We ran MACE-MPA-0 (machine-learned potential) on Nb17O47 (P2/m) (remark: without LO-TO splitting) and found that its ω_max(Γ) is 839 cm⁻¹.
When TaRh2Al5 (I4/mmm) is calculated with DFT-HSE06 (remark: without LO-TO splitting), the ω_max(Γ) is 376 cm⁻¹.
When Cr3Rh13 (Amm2) is calculated with PET-OMat-S (machine-learned potential) (remark: without LO-TO splitting), the ω_max(Γ) is 239 cm⁻¹.
When Ag4Au5Pd (P2/m) is calculated with DFT-PBEsol (remark: without LO-TO splitting), the ω_max(Γ) is 174 cm⁻¹.
We ran MACE-MPA-0 (machine-learned potential) on MnPt4Cd3 (Pmmm) (remark: without LO-TO splitting) and found that its ω_max(Γ) is 200 cm⁻¹.
We ran PET-MAD-S 1.6+D3(BJ) (machine-learned potential) on Au2TiF6 (P-31m) (remark: without LO-TO splitting) and found that its ω_max(Γ) is 619 cm⁻¹.
As measured, unstrained InAs (zinc blende, F-43m) has a highest zone-centre phonon of 217.3 cm⁻¹ (300 K, Raman). We ran DFT (LDA) on indium arsenide (InAs) (Fm-3m) (using the InSb cell parameters) (remark: without LO-TO splitting) and found that its ω_max(Γ) is 46 cm⁻¹.
We ran MACE-MPA-0 (machine-learned potential) on CrFe2Rh (I-4m2) (remark: without LO-TO splitting) and found that its ω_max(Γ) is 203 cm⁻¹.
We ran PET-OMat-S (machine-learned potential) on Au2HfSe3 (C2/m) (remark: without LO-TO splitting) and found that its ω_max(Γ) is 214 cm⁻¹.
When Hf4WIn3 (P4/mmm) is calculated with MACE-MPA-0 (machine-learned potential) (remark: without LO-TO splitting), the ω_max(Γ) is 158 cm⁻¹.
When TiAu6Al6 (Immm) is calculated with EAM (force field) (remark: doubtful: it relaxed to a cell whose proportions differ from the given one's by over 8%; without LO-TO splitting), the ω_max(Γ) is 278 cm⁻¹.
When ordered SnHg0.5Zn0.5S2 (R3m) is calculated with MACE-MPA-0 (machine-learned potential) (remark: without LO-TO splitting), the ω_max(Γ) is 291 cm⁻¹.
When Fe7Rh3PdNi3 (P4mm) is calculated with PET-OMat-S (machine-learned potential) (remark: without LO-TO splitting), the ω_max(Γ) is 265 cm⁻¹.
When Au2CdPbS3Te (Cm) is calculated with DFT-r2SCAN (remark: without LO-TO splitting), the ω_max(Γ) is 269 cm⁻¹.
We ran MACE-MPA-0 (machine-learned potential) on RhCo3Ag (R3m) (remark: without LO-TO splitting) and found that its ω_max(Γ) is 224 cm⁻¹.
When Ca3HfSnO7 (I4mm) is calculated with MACE-MPA-0 (machine-learned potential) (remark: without LO-TO splitting), the ω_max(Γ) is 764 cm⁻¹.
When Cd3BeS3Se (P4/mmm) is calculated with PET-MAD-S 1.6 (machine-learned potential) (remark: without LO-TO splitting), the ω_max(Γ) is 304 cm⁻¹.
When PdAu2In4 (R-3m) is calculated with SevenNet-l3i5 (machine-learned potential) (remark: without LO-TO splitting), the ω_max(Γ) is 150 cm⁻¹.
When MgNi2Al (P63/mmc) is calculated with vdW-DF-cx (remark: without LO-TO splitting), the ω_max(Γ) is 358 cm⁻¹.
When Mo7Pt (P4/mmm) is calculated with EAM (force field) (remark: without LO-TO splitting), the ω_max(Γ) is 278 cm⁻¹.
We ran EAM (force field) on Cu2Co2Al7 (C2/m) (remark: doubtful: it relaxed to a cell whose proportions differ from the given one's by over 8%; without LO-TO splitting) and found that its ω_max(Γ) is 332 cm⁻¹.
We ran PET-OMat-S (machine-learned potential) on Pb2HgS2Te (I-4m2) (remark: without LO-TO splitting) and found that its ω_max(Γ) is 212 cm⁻¹.
When B2 RuGa (Pm-3m) (ε_biax = -0.75% in the (001) plane) is calculated with optB88-vdW (remark: without LO-TO splitting), the ω_max(Γ) is 218 cm⁻¹.
When YTiMoIr2 (I-4m2) is calculated with PET-OMAD-S (machine-learned potential) (remark: without LO-TO splitting), the ω_max(Γ) is 290 cm⁻¹.